r2SCAN run on As3N5 in Imm2, on the lattice of P3N5 finished: calculated direct band gap = 2.744 eV
GW (G₀W₀@PBE) run on Al3PAs2 in I-4m2, +3.6% uniaxial strain along [001] finished: calculated direct band gap = 2.628 eV
WC run on Sn2YKO6 in Amm2, starting from the Amm2 structure finished: calculated direct band gap = 2.247 eV
PBE run on SnHfO4 in P-4m2, fixed HfTiO4 cell finished: calculated direct band gap = 2.353 eV
HSE03 run on ordered In0.25Ga0.75Te0.25Se0.75 in P3m1 finished: calculated direct band gap = 0.811 eV
B3LYP run on Sb2SSeTe in R3m, -0.75% isotropic strain within the (0001) plane (remark: doubtful: the step to a band edge, which was taken from another method's bands, may not hold here) finished: calculated direct band gap = 1.094 eV
rVV10 run on BiGe2SbTe5 in P3m1 finished: calculated direct band gap = 0.462 eV
PBEsol run on monoclinic Ga2O3 finished: calculated direct band gap = 1.808 eV; vs measured: smallest direct gap 4.9 eV (β, ARPES)
HSE06@PBE run on rutile HfO2 in P42/mnm finished: calculated direct band gap = 5.726 eV; vs measured: HfO2 (phase not stated): smallest direct gap 5.9 eV
PBE0@PBE run on InAlO3 in P63/mmc finished: calculated direct band gap = 5.045 eV
revPBE run on WHfLi2O6 in P4/m finished: calculated direct band gap = 2.360 eV
r2SCAN run on MgGeN2 in Pna21, fixed MgSiN2 cell finished: calculated direct band gap = 4.093 eV; vs measured: MgGeN2 (Pna21): band gap 4.28 eV (film, optical transmittance)
LDA run on ordered Hf0.5Zr0.5SiO4 in C2/m finished: calculated direct band gap = 2.528 eV
LDA run on ordered CaBr1.5I0.5 in P-6m2, fixed Cd2Br3I cell finished: calculated direct band gap = 3.328 eV
HSE06@PBE run on LiH in Fm-3m, -1% uniaxial strain along [111] finished: calculated direct band gap = 3.979 eV
HSE06@PBE run on BiTlCs2Br6 in Fm-3m, -2.25% isotropic strain within the (001) plane finished: calculated direct band gap = 1.921 eV
GW (G₀W₀@PBE) run on GaBN2 in Pmm2 finished: calculated direct band gap = 3.740 eV
HSE06@PBE run on alpha-Si3N4 in P31c, -2.4% uniaxial strain along [11-20], other dimensions held finished: calculated direct band gap = 6.284 eV; vs measured: unstrained Si3N4 (P31c): optical gap 5.6 eV (powder, diffuse reflectance edge)
mBJ run on ordered CuGaS1.5Se0.5 in C2 finished: calculated direct band gap = 1.365 eV; vs measured: CuGaS1.5Se0.5 (alloy, I-42d): optical gap 2.14 eV (absorption)
HSE06 run on Y3Ga2ScN6 in Cm, fixed ScGa2In3N6 cell finished: calculated direct band gap = 3.388 eV
LDA run on MgBrI in P3m1, -0.8% uniaxial deformation along [11-20] finished: calculated direct band gap = 3.017 eV
PBE0 run on moissanite-6H (SiC), initialized in the P63mc phase finished: calculated direct band gap = 4.908 eV; vs measured: SiC (cubic, F-43m): smallest direct gap 6.0 eV (300 K)
PBE run on ordered Sc0.75Al0.125In0.125N in P2/m, under uniaxial strain of +1% in the [010] direction, other dimensions fixed finished: calculated direct band gap = 0.595 eV
SCAN run on Tl2N2O3S3 in Pm, fixed Cs2N2O3S3 cell finished: calculated direct band gap = 1.131 eV